{"compound": "Ti4Mn2Ag3O13", "space_group": "C2/m", "method": "PBE+U", "cell volume per atom [Å³ per atom]": 11.9}
{"compound": "MgZn2O3", "space_group": "I-4m2", "system": "ε_biax = +1% in the (100) plane", "method": "GGA-PBEsol", "static k value": 8.5}
{"compound": "CdZn4SSe4", "space_group": "Imm2", "system": "sheared by +1.2% between the [001] and [100] axes", "method": "r²SCAN", "mean NN distance [Å]": 2.425, "minimum first-shell distance around Zn [Å]": 2.332, "largest Zn–ligand distance in the first coordination shell [Å]": 2.467}
{"compound": "ZrTiCu2", "space_group": "P4mm", "system": "ε_biax = +0.5% in the (001) plane", "method": "GGA-PBEsol", "spin polarization near EF [%]": -0.31, "largest single-site spin moment (m_max) [μB]": 0.708, "ΔE vs. the undeformed cell [meV per atom]": 0.074, "average in-plane stress (tensile positive) [GPa]": 0.262}
{"compound": "α-germanium monoselenide", "system": "ε_biax = -1.6% in the (100) plane", "experiment": "unstrained GeSe (Pnma): smallest direct gap = 1.15 eV (single crystal, room-temperature absorption)", "method": "rev-vdW-DF2", "calculated Eg (direct) [eV]": 0.654}
{"compound": "TaNbO5", "space_group": "Pm", "system": "ε_biax = +2.4% in the (001) plane", "method": "r²SCAN", "ΔE vs. the undeformed cell [meV per atom]": 23.45, "average in-plane stress (tensile positive) [GPa]": 11.06}
{"compound": "ScNbSi4", "space_group": "I4/mmm", "method": "revTPSS", "density of electronic states g(E) within roughly 0.2 eV on either side of the Fermi level [states/eV per atom]": 0.526}
{"compound": "Si2N2O", "space_group": "Cmc21", "system": "-1% biaxial strain in the (100) plane", "experiment": "unstrained Si2N2O (Cmc21): volume = 11.70 Å³/atom (diffraction)", "method": "GGA-PBEsol", "cell volume per atom [Å³ per atom]": 11.8}
{"compound": "NbSe2Br2", "space_group": "C2/m", "system": "ε_biax = +3.6% in the (001) plane", "method": "HSE06@PBE", "calculated energy band gap [eV]": 1.18}
{"compound": "Y3CH5", "space_group": "P-62m", "method": "AM05", "cell volume per atom [Å³ per atom]": 12.4}
{"compound": "GaAlSe3", "space_group": "C2/m", "system": "under an applied pressure of 2 GPa", "method": "GGA-PBE", "largest Se–ligand distance in the first coordination shell [Å]": 2.618, "volume change [%]": -3.262}
{"compound": "HfTi2SiO8", "space_group": "Pmmm", "system": "under an applied pressure of 7.5 GPa", "method": "r²SCAN", "calculated energy band gap [eV]": 1.75}
{"compound": "WIr3O8", "space_group": "C2/m", "system": "ε_biax = +1.5% in the (100) plane", "method": "GGA-PBE", "density of electronic states g(E) within roughly 0.4 eV on either side of the Fermi level [states/eV per atom]": 0.421}
{"compound": "SRO", "space_group": "Imma", "system": "(001)-plane biaxial strain: +1.5%, cell clamped out of plane", "method": "PET-OMat-S (machine-learned potential)", "ΔE vs. the undeformed cell [meV per atom]": 5.876, "average in-plane stress (tensile positive) [GPa]": 4.882}
{"compound": "rhombohedral antimony", "space_group": "R-3m", "system": "uniaxial strain ε = -2.4% along [0001]", "experiment": "unstrained Sb (R-3m): volume = 30.14 Å³/atom (diffraction)", "method": "GGA-PBEsol", "cell volume per atom [Å³ per atom]": 29.5}
{"compound": "Pb4SSe2Te", "space_group": "Pmm2", "system": "ε_biax = -3% in the (001) plane", "method": "rev-vdW-DF2", "cell volume per atom [Å³ per atom]": 29.1}
{"compound": "Mg2PdZn", "space_group": "P4/mmm", "system": "uniaxial strain ε = +1% along [001]", "method": "LDA", "remark": "doubtful", "mean magnitude of the group velocity on the Fermi surface [10⁵ m/s]": 9.452}
{"compound": "Pb2RuTiO6", "space_group": "I4/m", "method": "r²SCAN", "density of electronic states g(E) within roughly 0.2 eV on either side of the Fermi level [states/eV per atom]": 0.230, "spin polarization near EF [%]": -100, "largest single-site spin moment (m_max) [μB]": 1.439}
{"compound": "zinc metasilicate", "space_group": "R32", "experiment": "ZnSiO3 (C2/c): volume = 11.05 Å³/atom (diffraction)", "method": "rigid-ion Morse (force field)", "cell volume per atom [Å³ per atom]": 9.0}
{"compound": "iron(II) selenide", "system": "2D slab, uniaxial strain εxx = +1%, x ∥ shortest lattice vector", "method": "PW91", "remark": "doubtful", "density of electronic states g(E) within roughly 0.2 eV on either side of the Fermi level [states/eV per atom]": 0.706}
{"compound": "dolomite-type CaB2SnO6", "system": "under an applied pressure of 3 GPa", "method": "optB88-vdW", "effective mass of electrons [m_e]": 0.74}
{"compound": "Sr2TiSnO6", "space_group": "P4/m", "system": "ε_biax = -1.5% in the (110) plane", "method": "GGA-PBE", "unit-cell edge length c [Å]": 4.013, "crystallographic density Dx [g cm⁻³]": 5.700, "mean NN distance [Å]": 2.107, "minimum first-shell distance around Ti [Å]": 1.939, "largest Ti–ligand distance in the first coordination shell [Å]": 2.007, "strain component in the direction normal to (110) [%]": 1.010}
{"compound": "germanium carbide", "space_group": "P3m1", "method": "GW (G₀W₀@PBEsol)", "calculated energy band gap [eV]": 2.59}
{"compound": "TiVO4", "space_group": "Imm2", "method": "AM05", "net magnetization [μB/atom]": 0.16}